## scheelite-type hafnium germanate
G0W0 with spin-orbit coupling results
calculated VBM–CBM gap: 6.89 eV

## BiNb7B8O32 in I-42m
r²SCANh results
calculated VBM–CBM gap: 3.24 eV

## Ba2ZnAs2S6 in P21, #4
HSE06 results
calculated VBM–CBM gap: 2.69 eV

## Y3AsS3 in I4132
r2SCAN results
calculated VBM–CBM gap: 1.01 eV

## KC3ON4H in Fdd2
HSE06 results
calculated VBM–CBM gap: 3.83 eV

## MgIn2O4 in Imma
DD-RSH-CAM with spin-orbit coupling results
calculated VBM–CBM gap: 4.22 eV

## RaCa7W7MoO32 in C2, #5
r²SCANh results
calculated VBM–CBM gap: 5.12 eV

## Ti2TcSi2 in P4/mbm, #127
r2SCAN results
calculated VBM–CBM gap: 0.00 eV

## K2La2Ti3O10 in I4/mmm, #139
r²SCAN+U+rVV10 results
calculated VBM–CBM gap: 2.67 eV
observed: band gap = 3.5 eV

## dicalcium diarsenate (Ca2As2O7) in C2/c, #15
an optimally tuned hybrid with spin-orbit coupling results
calculated VBM–CBM gap: 7.27 eV

## TlBaCaY(C2O4)4·8H2O in I-4
r²SCAN+rVV10 results
calculated VBM–CBM gap: 3.41 eV

## gallium(III) arsenate (GaAsO4) in P2/c, #13
HSE06 results
calculated VBM–CBM gap: 3.74 eV

## SrO2·8H2O in P2/c, #13
HSE06 results
calculated VBM–CBM gap: 5.60 eV

## GaAl2N3 in Cmc21, #36
HSE06 results
calculated VBM–CBM gap: 4.80 eV
observed: GaAl2N3 (alloy, P63mc): band gap = 4.87 eV (film, optical transmittance and reflectance)

## ordered In1.5Ga0.5O3 in R-3, #148
r2SCAN results
calculated VBM–CBM gap: 2.03 eV

## Li6AcSb3 in R-3m
G0W0 with spin-orbit coupling results
calculated VBM–CBM gap: 0.76 eV

## ZnScInSnO6 in R3
G0W0 with spin-orbit coupling results
calculated VBM–CBM gap: 4.18 eV

## ordered BeTe0.25Se0.75 in I-42m, #121
HSE06 results
calculated VBM–CBM gap: 3.11 eV

## B2Po2O7 in C2/m
PBEsol results
calculated VBM–CBM gap: 1.57 eV

## Sc3InO6 in Ibca, #73
r2SCAN results
calculated VBM–CBM gap: 3.97 eV

## Nb15MoCo16Ge12Si4 in I-43m, #217
r2SCAN results
calculated VBM–CBM gap: 0.00 eV

## Cs2Sn2O3 in I213
HSE06 results
calculated VBM–CBM gap: 2.14 eV

## Ni3InAs in P-6m2
r2SCAN results
calculated VBM–CBM gap: 0.00 eV

## GeAs2O7 in P21/c, #14
r²SCAN+rVV10 results
calculated VBM–CBM gap: 3.59 eV

## AsPSe3 in P21/c
r²SCAN+D4 results
calculated VBM–CBM gap: 1.27 eV

## Ba3HfO5 in P3121, #152
HSE06 results
calculated VBM–CBM gap: 4.93 eV

## AgInTe2 in I-42d
r²SCAN+rVV10 results
calculated VBM–CBM gap: 0.54 eV
observed: band gap = 0.96 eV (chalcopyrite)

## Bi4Ge5O14(BO3)F in Pm, #6
r²SCANh results
calculated VBM–CBM gap: 4.41 eV

## Sr2Ga2O5 in Ima2
HSE06 results
calculated VBM–CBM gap: 3.43 eV

## CaAg2TiO4 in C2/c, #15
HSE06 results
calculated VBM–CBM gap: 3.10 eV

## KGaTiO4 in I-4
HSE06 results
calculated VBM–CBM gap: 6.09 eV

## ZnInPS in R3m, #160
HSE06 results
calculated VBM–CBM gap: 1.72 eV